First-principles data

crystal & symmetry & experiment & theory & PBEsol Reuss bulk modulus K$_{R}$ at 300 K [GPa] \\
\hline
Tl3Pb & Pm-3m & - & PBEsol, Reuss's bound at 300 K & 36 \\
B2 Hf3 N3 Sc1 & P3m1, No. 156 & - & PBEsol, Reuss's bound at 300 K & 248 \\
H1 Ni1 & Fm$\bar{3}$m, No. 225 & bulk modulus = 191 GPa (gamma2, fcc metal lattice with octahedral H (rocksalt), powder, 300 K, x-ray diffraction equation of state) & PBEsol, Reuss's bound at 300 K & 196 \\
H3 Ni2 & P$\bar{3}$m1, No. 164 & - & PBEsol, Reuss's bound at 300 K & 166 \\
Al2 B1 C1 & R$\bar{3}$m, No. 166 & - & PBEsol, Reuss's bound at 300 K & 150 \\
Mo1 Nb2 Si2 & P4/mbm, No. 127 & - & PBEsol, Reuss's bound at 300 K & 210 \\
Al5 Cu1 Mo2 & P$\bar{4}$m2, No. 115 & - & PBEsol, Reuss's bound at 300 K & 148.6 \\
Li1 O6 W2 & Immm, No. 71 & - & PBEsol, Reuss's bound at 300 K & 107.4 \\